Simulation summary

Formula	Space group	System	experiment	Method	Remark	Result
Nb2W3Mo2	I4/mmm, #139	-	-	DFT (r2SCAN)	-	total magnetic moment per atom 0.00 Bohr magnetons per atom
PrNiSb2	P4/nmm	-	-	DFT (r2SCAN)	-	volume per atom 24.0 Å^3/atom
MnNb3S6	P6322, #182	-	-	DFT (r2SCAN)	-	shear modulus G 52 GPa; E-modulus 127 GPa
Cu2InO4	I41/a, #88	(211) facet	-	DFT (r2SCAN)	may be polar	surface energy 1.25 J/m²
NaGaGeS4	I-4	-	-	r2SCAN+rVV10	-	incompressibility 29 GPa
Gd3CuO6	P-1	-	-	DFT (r2SCAN)	-	incompressibility 138 GPa
Dy5Zn3	P4/mmm	-	-	DFT (r2SCAN)	4f moments left out; the magnetic order is undecided	total magnetic moment per atom 0.16 Bohr magnetons per atom
CoOs2B2	P4/mbm, #127	(211) facet	-	DFT (r2SCAN)	-	surface energy 2.51 J/m²
Al2Ti5N3	R-3m, #166	-	-	DFT (r2SCAN)	-	shear modulus G 132 GPa; E-modulus 320 GPa
Sr2Cu2ZnO2S2	I4/mmm, #139	-	-	DFT (r2SCAN)	-	incompressibility 88 GPa
Zn2SnSiAs4	I-4, #82	substitutional W on the Sn site	-	the study of a defect in HSE06 (with r2SCAN's lattice and size correction)	-	donor level below the CBM (HSE06) 1.08 eV; EA − E_VBM of the defect (HSE06) 1.24 eV; distance of the deepest charge transition level from the closer band edge, calculated with HSE06 0.34 eV
alpha-tin(II) oxide	-	-	volume 18.13 Å³/atom (296 K, diffraction)	r2SCAN+rVV10	-	volume per atom 17.2 Å^3/atom
wolframite indium orthotantalate	P2/c, #13	-	-	hybrid DFT (HSE06)	-	computed lowest direct bandgap 5.50 eV
Zn8GaTi7F48	R-3	-	-	r2SCAN0	-	volume per atom 12.9 Å^3/atom
Ti13Co8Al9	R3m, #160	-	-	DFT (r2SCAN)	the magnetic order is undecided	total magnetic moment per atom 0.06 Bohr magnetons per atom
MnFe8	I4/mmm, #139	-	-	DFT (r2SCAN)	-	formation energy ΔEcp relative to the most competing phases 37 meV per atom; crystal binding energy relative to isolated atoms 4.47 eV atom⁻¹
Zr3TiN4	R-3m, #166	F in an interstitial position	-	DFT (r2SCAN)	-	binding energy of an extra fluorine atom to the host lattice 0.07 eV; change in cell volume induced by one extra fluorine atom 11.4 Å³; F-induced change in net cell magnetic moment (one atom added) 0.00 μ_B
CsIn2Br3	Pmc21	-	-	r2SCAN+rVV10	-	crystallographic density Dx 4.61 g cm⁻³; formation energy ΔEcp relative to the most competing phases 46 meV per atom; crystal binding energy relative to isolated atoms 2.90 eV atom⁻¹
BiFeO	P2/c, #13	-	-	r2SCAN+rVV10	-	ΔHf -0.74 eV atom⁻¹
RuO4	P-43n	Se on Ru's site	-	the study of a defect (r2SCAN+rVV10, against HSE06's band edges)	-	defect formation energy for a midgap Fermi level, minimized over the allowed atomic chemical potentials 2.38 eV
CaGe2O5	Pbam, #55	-	-	hybrid DFT (HSE06)	-	computed band gap Eg 4.88 eV
CsErZnSe3	Cmcm, #63	-	volume 29.45 Å³/atom (153 K, diffraction)	DFT (r2SCAN)	-	volume per atom 30.0 Å^3/atom
SbSiTe3	R-3	(0001) surface	-	the study of adsorption in HSE06+D4 (starting from r2SCAN+rVV10's structures)	-	CO adsorption energy (HSE06+D4) -0.10 eV
PtCuSn2	P-3m1, #164	(11-20) facet	-	DFT (r2SCAN)	-	surface energy 1.08 J/m²